DFT results

When RuAsSe in P21 is calculated with r2SCAN meta-GGA, the calculated band gap is 1.04 eV. We ran HSE06 hybrid DFT on Ca2MnBr6 in R-3 and found that its largest spin moment on one atom is 4.567 μB. We ran MACE-MPA-0 (machine-learned potential) on K2AuCuSe2 in C2/m (+1.5% biaxial strain in the (010) plane) and found that its energy relative to the unstrained cell is 2.067 meV/atom and its mean in-plane stress, positive in tension is 0.655 GPa. We ran r2SCAN meta-GGA on Ti3Nb3CN5 in P3m1 and found that its density of states within about 0.4 eV of the Fermi level is 0.442 states/eV per atom. We ran PET-OMat-S (machine-learned potential) on AlPt5 in P4/mmm and found that its shear modulus (Hill average) is 65.37 GPa, its Young's modulus (Hill average) is 178.5 GPa, its elastic constant C11 is 333.4 GPa, its elastic constant C12 is 135.4 GPa, its elastic constant C13 is 193.6 GPa and its elastic constant C33 is 274.4 GPa. When SnCoAu2 in F-43m is calculated with DFT (PBEsol) (remark: without LO-TO splitting), the top optical phonon is 143 cm-1. We ran r2SCAN meta-GGA on CaAs in P-62m (uniaxial strain ∥ [0001]: +0.5%) and found that its energy relative to the unstrained cell is 0.189 meV/atom and its uniaxial stress, positive in tension is 0.482 GPa. Measurements on unstrained MoCaO4 (I41/a) find a volume of 12.99 Å³/atom (298 K, diffraction). When powellite (MoCaO4) (under biaxial strain of +1.6% in the (100) plane) is calculated with DFT (PBEsol), the volume is 13.0 Å³/atom. We ran r2SCAN meta-GGA on PtCoMnHf in Pmmm (lattice fixed to that of VMnCoPt) and found that its net moment is 0.96 μB/atom. We ran evGW0@r2SCAN on ordered GaSb0.5P0.5 in Pmc21 (lattice fixed to that of Ga2AsP) and found that its calculated smallest direct gap is 1.120 eV. In experiments on unstrained MnGaGe (Cu2Sb type, P4/nmm), the ordered moment is 1.66 μB (for Mn, M(I) site). We ran LDA+SOC on MnGaGe in P4/nmm (+3.6% biaxial strain in the (001) plane) and found that its density of states within about 0.2 eV of the Fermi level is 0.877 states/eV per atom, its largest spin moment on one atom is 1.472 μB and its largest orbital moment on one atom, in size is 0.025 μB. When Al2Cu2PtRh in Fmm2 is calculated with vdW-DF-C09 (remark: doubtful: it includes the strain energy of another functional's geometry), the energy of formation is -0.16 eV/atom. When ZrAl2BaO6 in P4/mmm (at 10 gigapascals) is calculated with optB88-vdW, the volume is 10.1 Å³/atom. When NaCoBa2N in P4/mmm is calculated with DFT (PBEsol), the bulk modulus is 47 GPa. When MgZnSSe in Pm is calculated with GW (G0W0 from r2SCAN), the calculated smallest direct gap is 3.649 eV. When Pt4Cr in P-1 is calculated with PBEsol+DMFT, the largest lasting moment of a d shell in the paramagnet is 2.897 μB and the largest instantaneous moment of a d shell is 3.329 μB. When Nb3WC2N2 in P3m1 is calculated with r2SCAN meta-GGA, the density is 9.772 g/cm³, the mean distance to the nearest neighbour is 2.200 Å, the lattice constant a is 2.965 Å, the lattice constant c is 11.48 Å and the mean distance from the W site to its 6 nearest neighbours is 2.182 Å. We ran HLE16 on Zn2Cd2S3Te in R3m and found that its mean electron mass is 0.23 m_e. We ran r2SCAN+rVV10 on Mg2Ge2Se3Te3 in Cm (-1% biaxial strain in the (001) plane) and found that its volume is 26.7 Å³/atom. When Pb3SnSeTe2S in Pmm2 (+1.6% biaxial strain in the (001) plane) is calculated with HSE06 hybrid DFT, the volume is 31.5 Å³/atom. When MgSn3C4N8 in R-3m is calculated with r2SCAN meta-GGA, the energy of formation is -0.01 eV/atom. When C7H7ClO4 in P-1 (at 2 gigapascals) is calculated with DFT-LDA, the hole mass (harmonic mean over directions) is 3.216 m_e. When Zn3Ni4 in I4/mmm is calculated with PET-OMat-S (machine-learned potential), the elastic constant C44 is 69.41 GPa, the Poisson's ratio (Hill average) is 0.341, the longitudinal speed of sound in a polycrystal is 4.897 km/s, the transverse speed of sound in a polycrystal is 2.405 km/s and the elastic Debye temperature is 351.1 K. When Sr2RhZnN in P4/mmm is calculated with WC, the lowest optical phonon at the zone centre (negative if imaginary) is 49.82 cm⁻¹. We ran r2SCAN+D3(BJ) on C2H6Hg2O6S2 in C2/c (at 1.5 gigapascals) and found that its lowest optical phonon at the zone centre (negative if imaginary) is 29.95 cm⁻¹. We ran r2SCAN+rVV10 on MoW3Se4Te4 in Pm (under biaxial strain of +1.5% in the (001) plane) and found that its density of states within about 0.4 eV of the Fermi level is 0.260 states/eV per atom. We ran DD-RSH-CAM on HgCa2O2I2 in C2/m and found that its calculated smallest direct gap is 4.359 eV. We ran HSE06 hybrid DFT on Os2ScGe2 in I4/mmm and found that its energy of formation is -0.32 eV/atom. We ran AM05 on CuPt8 in I4/mmm (lattice fixed to that of Rh8Cu) and found that its density of states within about 0.2 eV of the Fermi level is 1.116 states/eV per atom. We ran DFT-LDA on AlAsS2 in P2/c and found that its density of states within about 0.2 eV of the Fermi level is 0.166 states/eV per atom. We ran r2SCAN meta-GGA on Mn6ZnSn in Pm and found that its energy of formation is -0.04 eV/atom. We ran PET-OMAD-S (machine-learned potential) on AlY3La4O12 in P-1 (under biaxial strain of +2.4% in the (100) plane) and found that its volume is 14.6 Å³/atom.